Computed values

We ran rVV10+SOC on BrClCu in P2_1/m and found that its density of states within about 0.2 eV of the Fermi level is 0.732 states/eV per atom and its largest orbital moment on one atom, in size is 0.004 μB. We ran MACE-MPA-0 (machine-learned potential) on CsSnSbBr6 in P312 and found that its volume is 46.6 Å³ per atom. We ran mBEEF on Ge3Hf3N8 in R-3m and found that its mean electron effective mass is 0.53 electron masses. When C49 TiSi2 in Cmcm (-2% biaxial strain in the (100) plane) is calculated with SevenNet-0 (machine-learned potential), the volume is 14.1 Å³ per atom. As measured, unstrained TiSi2 (Fddd) has a volume of 14.14 Å³/atom (diffraction).